ScTiPtGa [P4mm]
functional: DFT (LDA)
formation energy from the elements: -0.8 eV per atom

beryllium monosulfide [P4_2/mnm, tetragonal]
functional: DFT-PBEsol
formation energy from the elements: -1.1 eV per atom
measured: BeS (F-43m): formation enthalpy -233 kJ/mol (298 K, thermochemical tables)

Cd4HgS4Se [R3m, rhombohedral]
functional: DFT-r2SCAN
formation energy from the elements: -0.7 eV per atom

Ru2Al3 [I4/mmm, tetragonal]
functional: DFT-HSE06
formation energy from the elements: -0.9 eV per atom

MgIn2ZrN4 [I-42m, tetragonal]
functional: TM
formation energy from the elements: -0.6 eV per atom

NiAgCu3 [R3m, rhombohedral]
functional: DFT (LDA)
remark: doubtful: it includes the strain energy of another functional's geometry
formation energy from the elements: 0.1 eV per atom

Ga3AlPSb3 [Amm2, orthorhombic]
functional: PET-OMat-S (machine-learned potential)
formation energy from the elements: -0.2 eV per atom

MgCu2In [Fm-3m, cubic]
functional: DFT-PBEsol
formation energy from the elements: -0.1 eV per atom

ZrNi4Cu [F-43m, cubic]
functional: MACE-MPA-0 (machine-learned potential)
formation energy from the elements: -0.3 eV per atom

Hf2Sn [P6_3/mmc, hexagonal]
functional: MS0
formation energy from the elements: -0.4 eV per atom

Zr5Sn3O16 [P1]
functional: MACE-MPA-0 (machine-learned potential)
formation energy from the elements: -2.8 eV per atom

Ti2WCu [P4/mmm, tetragonal]
functional: PET-OMat-S (machine-learned potential)
formation energy from the elements: -0.1 eV per atom

Ta2RuN [P-6m2, hexagonal]
functional: MS-PBEl
formation energy from the elements: -0.4 eV per atom

PbSn2Te2Se [C2]
functional: DFT-PBEsol
formation energy from the elements: -0.4 eV per atom

LaScPt2 [Amm2]
functional: DFT-PBEsol
formation energy from the elements: -1.1 eV per atom

In3GaTe4I4 [P1, triclinic]
functional: rVV10
formation energy from the elements: -0.5 eV per atom

HfZrN2 [P-3m1, trigonal]
functional: OFR2
remark: doubtful: it includes the strain energy of another functional's geometry
formation energy from the elements: -2.0 eV per atom

ScZr2Ge6 [P6/mmm]
functional: optB88-vdW
remark: doubtful: it includes the strain energy of another functional's geometry
formation energy from the elements: -0.1 eV per atom

In5P4Sb [R3m, rhombohedral]
functional: DFT-PBEsol
formation energy from the elements: -0.1 eV per atom

half-Heusler LuNiSb [F-43m]
functional: PET-OMat-S (machine-learned potential)
formation energy from the elements: -0.9 eV per atom

NbPd4 [I4/m, tetragonal]
functional: PET-OMat-S (machine-learned potential)
formation energy from the elements: -0.4 eV per atom

PdCo2InSb [P3m1, trigonal]
functional: MACE-MPA-0 (machine-learned potential)
formation energy from the elements: -0.1 eV per atom

Th4Si3GeSe4 [C2/m, monoclinic]
functional: DFT-PBEsol
formation energy from the elements: -1.3 eV per atom

Sc3Si5 [P-62m, hexagonal]
functional: LAK
formation energy from the elements: -0.5 eV per atom
measured: Sc3Si5 (AlB2 type, P6/mmm): formation enthalpy -569 kJ/mol (298 K)

Si2CGe [P6_3mc, hexagonal]
functional: LDA+SOC
remark: doubtful: it includes the strain energy of another functional's geometry
formation energy from the elements: 0.3 eV per atom

LaHgSi [I4_1md, tetragonal]
functional: AM05
remark: doubtful: it includes the strain energy of another functional's geometry
formation energy from the elements: -0.6 eV per atom

Cs3RbPd2Te4 [C2, monoclinic]
functional: r2SCAN+rVV10
remark: doubtful: it includes the strain energy of another functional's geometry
formation energy from the elements: -1.0 eV per atom

Ba2Ac2O4IBr [Amm2]
functional: BEEF-vdW
formation energy from the elements: -3.0 eV per atom

Fe3Pb [P6_3/mmc, hexagonal]
functional: MACE-MPA-0 (machine-learned potential)
formation energy from the elements: 0.3 eV per atom

KNaAu2Te2 [P-3m1, trigonal]
functional: DFT (LDA)
remark: doubtful: it includes the strain energy of another functional's geometry
formation energy from the elements: -0.5 eV per atom

Nb4CN [P-3m1, trigonal]
functional: DFT-PBEsol
formation energy from the elements: -0.8 eV per atom

Y2S2Te [Immm]
functional: DFT-PBEsol
formation energy from the elements: -1.9 eV per atom